Simulation summary

## monoclinic YGa2AlN4 (No. 6), (001)-plane biaxial strain: -2.4%
DFT-LDA results
calculated lowest direct band-gap energy E_dir: 2.198 eV

## hexagonal CaPt2Al9 (No. 191)
DFT (PBE) results
density of electronic states g(E) within roughly 0.4 eV on either side of the Fermi level: 0.335 states/eV per atom

## Si4C3Ge (R3m)
r2SCAN meta-GGA results
remark: doubtful: it includes the strain energy of another functional's geometry
E_form: 0.0 eV atom⁻¹

## 24R-SiC (No. 160), (0001)-plane biaxial strain: +3%
DFT (PBEsol) results
direction-averaged hole mass mh (harmonic mean): 0.513 m0
strain energy: 32.18 meV atom⁻¹
average in-plane stress (σxx + σyy)/2 (tensile > 0): 15.72 GPa
lab value: unstrained SiC (α, P63mc): hole mass 1 m_e (weighted average)

## hexagonal ordered Sn1.5Ge0.5C (No. 186), (11-20)-plane biaxial strain: -1.5%
DFT (PBEsol) results
unit-cell parameter a: 3.722 Å
unit-cell edge length c: 18.93 Å
mass density: 6.537 g/cm^3
mean distance to the closest neighbouring atom: 2.242 Å
minimum first-shell coordination distance d_min of Ge: 2.502 Å
d_max from Ge to its first coordination shell: 2.601 Å

## InSb, (001)-plane biaxial strain: -1.5%
HSE06 hybrid DFT results
remark: doubtful: the result may owe much to the strain of another method's geometry
calculated lowest direct band-gap energy E_dir: 0.156 eV
lab value: unstrained InSb (sphalerite, F-43m): band gap 0.18 eV (at Γ)

## orthorhombic Li2CaV2O7 (No. 63)
PBE+U results
net spin moment: 0.0 μ_B/atom

## monoclinic HfVO4 (No. 14)
DFT (PBEsol) results
spin polarisation near the Fermi level: 95.67 %
maximum spin magnetic moment on a single atom: 0.987 μ_B

## B4 MgO, -0.8% axial strain in the [1-100] direction
MACE-MPA-0+D3(BJ) (machine-learned potential) results
minimum optical phonon frequency ω_min at the Γ point (imaginary modes negative): 177.4 1/cm

## orthorhombic ordered Sc0.875Al0.125N (No. 42)
MACE-MPA-0+D3(BJ) (machine-learned potential) results
minimum optical phonon frequency ω_min at the Γ point (imaginary modes negative): 107.2 1/cm

## NaTi4Ni3O12 (Im-3)
PBE+U results
E_form: -2.6 eV atom⁻¹

## alpha-PtO2 (No. 186), -1% axial strain in the [1-100] direction
HSE06@PBE results
calculated lowest direct band-gap energy E_dir: 3.455 eV

## orthorhombic ScPb2NbO6 (No. 38), (100)-plane biaxial strain: -4.5%
DFT (PBE) results
unit-cell parameter a: 8.377 Å
b-axis lattice constant: 5.624 Å
unit-cell edge length c: 5.752 Å
mass density: 7.944 g/cm^3
mean distance to the closest neighbouring atom: 2.043 Å
minimum first-shell coordination distance d_min of Sc: 1.974 Å

## tetragonal ordered PbZr0.5Ti0.5O3 (No. 107)
DFT-LDA results
minimum optical phonon frequency ω_min at the Γ point (imaginary modes negative): -31.75 1/cm
mean high-frequency relative permittivity: 6.959
directionally averaged long-wavelength refractive index: 2.638
ne − no: -0.057
lab value: PbZr0.5Ti0.5O3 (alloy, P4mm): refractive index 2.54 (film, ellipsometry at 633 nm); PbZr0.5Ti0.5O3 (perovskite, P4mm): electronic permittivity 5.64 (film, spectroscopic ellipsometry)

## trigonal ordered Si0.5Ge0.25Sn0.25 (No. 156)
r2SCAN meta-GGA results
density of electronic states g(E) within roughly 0.2 eV on either side of the Fermi level: 0.195 states/eV per atom

## cubic Li2S
DFT (PBE) results
ε(0): 8

## orthorhombic ordered PtGe0.5Si0.5 (No. 26)
MACE-MPA-0 (machine-learned potential) results
volume: 16 A^3/atom

## orthorhombic YbNbO4 (No. 65)
DFT (PBE) results
volume: 13 A^3/atom

## trigonal MgBe2P2 (No. 164)
SCAN results
volume: 14 A^3/atom

## trigonal Sc2Ge2S5 (No. 164)
HSE06 hybrid DFT results
calculated band gap: 1.4 eV

## rhombohedral ordered Hg0.5Zn0.5S0.5Se0.5 (No. 160)
r2SCAN0 results
calculated band gap: 1.5 eV

## tetragonal Te2MoO9 (No. 123)
RPBE results
density of electronic states g(E) within roughly 0.4 eV on either side of the Fermi level: 0.168 states/eV per atom

## triclinic InGaAlSb3 (No. 1), P1 ordered phase, 62% dissimilar pairs
PET-OMAD-S (machine-learned potential) results
volume: 31 A^3/atom

## trigonal BeZn3S4 (No. 156), (11-20)-plane biaxial strain: +2%
r2SCAN meta-GGA results
lattice strain Δd/d0 of the (11-20) planes: -1.452 %

## WMoS2Se2 (P3m1), at 1.5 GPa
PBE0@PBE results
calculated band gap: 1.7 eV
lab value: WMoS2Se2 (alloy, P63/mmc): optical gap 1.74 eV (nanostructure, UV-Vis absorbance)

## rhombohedral CuAuO2 (No. 166)
r2SCAN meta-GGA results
density of electronic states g(E) within roughly 0.2 eV on either side of the Fermi level: 0.456 states/eV per atom
mean carrier speed at the Fermi energy: 3.471 10⁵ m/s

## W2MoSi6 (C222), +1.6% biaxial strain in the (100) plane
PET-MAD-S 1.6 (machine-learned potential) results
strain energy: 8.863 meV atom⁻¹
average in-plane stress (σxx + σyy)/2 (tensile > 0): 6.699 GPa

## cubic WCo2Al (No. 225), ferromagnetic order
DFT (PBEsol) results
net spin moment: 0.5 μ_B/atom

## tetragonal Sr4As2O (No. 139)
DFT (PBEsol) results
E_form: -1.6 eV atom⁻¹

## tetragonal Fe3Co2Pd (No. 123)
DFT (PBE) results
net spin moment: 2.0 μ_B/atom

## orthorhombic Sm3Cr2P3 (No. 63)
DFT (PBE) results
unit-cell parameter a: 3.986 Å
b-axis lattice constant: 11.36 Å
unit-cell edge length c: 13.80 Å

## trigonal In5GaPAs5 (No. 156), (0001)-plane biaxial strain: +1.5%
PET-OMat-S+D3(BJ) (machine-learned potential) results
strain energy: 4.392 meV atom⁻¹
average in-plane stress (σxx + σyy)/2 (tensile > 0): 1.690 GPa